DFT results

At the PET-OMat-S (machine-learned potential) level, ordered Cd₀.₅Hg₀.₅S₀.₅Te₀.₅ (space group R3m) shows an atomic volume of 32 Å^3/atom.
At the PET-MAD-S 1.6 (machine-learned potential) level, Ba2HFCl2 (space group P-4m2) shows an atomic volume of 23 Å^3/atom.
According to PET-OMat-S+D3(BJ) (machine-learned potential), MgCd4S4Te (space group I-4m2) has an atomic volume of 26 Å^3/atom.
At the PET-OMAD-S (machine-learned potential) level, ordered Ba₀.₅Sr₀.₅TiO₃ (space group Fm-3m) shows an atomic volume of 12 Å^3/atom.
According to PBE+D3(BJ), MoTaS₄ (space group Pm) has an atomic volume of 18 Å^3/atom.
Measurements on MoB2 (P6/mmm) find a volume of 8.27 Å³/atom (diffraction). According to DFT-PBEsol, AlB2-type molybdenum diboride has an atomic volume of 9 Å^3/atom.
At the SevenNet-0 (machine-learned potential) level, Co2PtPd (space group Pmmm) shows an atomic volume of 13 Å^3/atom.
According to DFT-r2SCAN, Al₂GaYN₄ (space group C2/m) has an atomic volume of 10 Å^3/atom.
According to DFT-PBEsol, ordered ZnTe₀.₅Se₀.₅ (space group C2) has an atomic volume of 25 Å^3/atom.
According to DFT-PBEsol, AgCo (space group P4/nmm) has an atomic volume of 14 Å^3/atom.
According to DFT-PBE, WVO₄ (space group Pc) has an atomic volume of 10 Å^3/atom.
According to PET-OMat-S (machine-learned potential), K₂Ge₂CS (space group P3m1) has an atomic volume of 21 Å^3/atom.
According to DFT-PBEsol, ordered YAl₀.₅Ga₁.₅N₃ (space group P1) has an atomic volume of 13 Å^3/atom.
According to DFT-PBE, Re₂NbTa₂Sc (space group Cm) has an atomic volume of 18 Å^3/atom.
According to DFT-PBE, Ga₂InAs₃ (space group Imm2) has an atomic volume of 26 Å^3/atom.
According to MACE-MPA-0 (machine-learned potential), Pt₂PdCoGe₂Si₂ (space group I4mm) has an atomic volume of 15 Å^3/atom.
At the PET-OMAD-S (machine-learned potential) level, CaSeO4 (space group I41/a) shows an atomic volume of 12 Å^3/atom.
At the DFT-PBEsol level, PdNi₂CoGe₂Si₂ (space group Pm) shows an atomic volume of 13 Å^3/atom.
At the DFT-PBE level, SiGe3O8 (space group P3m1) shows an atomic volume of 20 Å^3/atom.
At the MACE-MPA-0 (machine-learned potential) level, GaIn₂As₃ (space group Imm2) shows an atomic volume of 28 Å^3/atom.
At the MACE-MPA-0 (machine-learned potential) level, Mo₃TiC₄ (space group P-6m2) shows an atomic volume of 10 Å^3/atom.
At the DFT-PBE level, ordered Sn₀.₇₅Si₀.₂₅ (space group P3m1) shows an atomic volume of 32 Å^3/atom.
At the DFT-PBEsol level, InBAs₂ (space group R3m) shows an atomic volume of 20 Å^3/atom.
According to MACE-MPA-0 (machine-learned potential), Co3Ag3Cu3In2Pd (space group P3m1) has an atomic volume of 17 Å^3/atom.
At the PBE+D3(BJ) level, ordered Al₀.₇₅In₀.₂₅Te₀.₂₅Se₀.₃₇₅S₀.₃₇₅ (space group P3m1) shows an atomic volume of 26 Å^3/atom.
In experiments on Ta (Im-3m), the volume is 18.06 Å³/atom (diffraction). According to DFT-PBE, Ta (space group Im-3m) has an atomic volume of 18 Å^3/atom.
In the lab, Cd2P3I (Cc) shows a volume of 23.74 Å³/atom (diffraction). According to revPBE, Cd₂P₃I (space group C2/c) has an atomic volume of 25 Å^3/atom.
According to MACE-MPA-0 (machine-learned potential), L12 Pd3Pt (space group Pm-3m) has an atomic volume of 15 Å^3/atom.
Experimentally, SnAu (P63/mmc) has a volume of 22.35 Å³/atom (diffraction). According to PET-OMAD-S (machine-learned potential), delta-SnAu (space group P6₃/mmc) has an atomic volume of 22 Å^3/atom.
Experiment gives AgCuS (Pmc21) a volume of 17.63 Å³/atom (120 K, diffraction). At the PET-OMAD-S (machine-learned potential) level, AgCuS (copper silver sulfide) (space group Pnma) shows an atomic volume of 17 Å^3/atom.
According to MACE-MPA-0 (machine-learned potential), InCu₂ScO₄ (space group P-3m1) has an atomic volume of 14 Å^3/atom.
At the DFT-r2SCAN level, Na₃SbSeS₃ (space group R3m) shows an atomic volume of 24 Å^3/atom.